crystal  space group  case  measured  functional  remark  result
CaAs  No. 189  -  volume 26.39 Å³/atom (diffraction)  r2SCAN+rVV10  -  volume 26.0 Å³ per atom
indium tantalate  No. 60  -  -  r²SCAN  -  formation energy -2.53 eV per atom
(101) Fe4Ni3 surface  No. 139  -  -  r²SCAN  -  surface energy 2.58 J/m²
TlBC4N4  I41/a  -  -  r2SCAN+rVV10  -  bulk modulus 16 GPa
(102) LaZnSbO surface  No. 129  -  -  r2SCAN+rVV10  -  ionization potential 3.50 eV
(120) Li5Cu2Ni3O10 surface  No. 2  -  -  r²SCAN  -  surface energy 1.31 J/m²
VAl2  No. 141  -  -  r²SCAN  -  shear modulus 90 GPa; Young's modulus 220 GPa
CaMg7Cd24Te32  No. 42  -  -  HSEsol  -  formation energy -0.67 eV per atom
Ti13Pb3  Pmm2  -  -  r²SCAN  -  shear modulus 40 GPa; Young's modulus 105 GPa
Sr4Ca3Co4Sn(PO4)8  No. 1  carriers: holes  -  HSE  without spin-orbit coupling  hole mass in HSE06, in the lightest direction 14.94 mₑ; hole mass in HSE06, in the heaviest direction 45.79 mₑ; assured density-of-states mass of the holes in HSE06 6.24 mₑ; complexity factor of the holes in HSE06 0.3; assured complexity factor of the holes in HSE06 0.3; least vertical distance from the holes' band to the next, near its edge, in HSE06 0.71 eV
Cu3Ru4O12  No. 204  -  -  r2SCAN, for its lowest face  -  surface energy 1.40 J/m²; work function 5.72 eV
(210) Ba3Sn2 surface  No. 127  -  -  r2SCAN+rVV10  -  work function 2.28 eV
WAl3  No. 139  -  -  r²SCAN  -  volume 14.9 Å³ per atom
Rb6OBr4  No. 167  -  -  r2SCAN+rVV10  -  formation energy -1.77 eV per atom
SmGa  No. 63  -  -  r²SCAN  4f moments left out  largest atomic moment 0.10 μB; magnetisation 0.07 T; size of the spin polarisation at Fermi level 37 %; lead of parallel spins over the best other order 8 meV per magnetic atom
Bi3SbSe6  No. 8  -  -  r2SCAN+rVV10  -  formation energy -0.40 eV per atom